First-principles data

Crystal  Symmetry  System  experimental value  Method  Atomic volume [Å^3/atom]
Pd3Pb  Pm-3m  -  volume 16.16 Å³/atom (diffraction)  PET-OMAD-S (machine-learned potential)  16.5
Ru4NiRh3P4 (ruthenium nickel rhodium phosphide)  P-43m  -  -  HSE  13.4
Ge7C3  Imm2  -  -  r2SCAN+rVV10+SOC  15.7
Nb-Pt-Al compound Nb2PtAl3  Cmmm  -  -  r2SCAN+SOC  15.9
AuPS2  Cm  +1.6% axial strain in the [001] direction  -  HSE06+D3  22.2
TaMo5  P2/m  +1% uniaxial strain along [100]  -  WC  15.9
Ru-Rh compound RuRh3  Pm-3m  -  -  r²SCAN  13.7
magnesium metagermanate ilmenite  -  -  volume 9.67 Å³/atom (diffraction)  TM  9.8
Ti-W compound TiW2  Fd-3m  -  -  r²SCAN  17.2
B4PAsSb2  R3m  -1% axial strain in the [11-20] direction  -  PET-OMAD-S+D3(BJ) (machine-learned potential)  14.7
BaCa3O4 (barium calcium oxide)  P6_3/mmc  -  -  r²SCAN  15.8
GaAl2As3 (gallium aluminum arsenide)  P3m1  -  -  DFT-LDA  22.4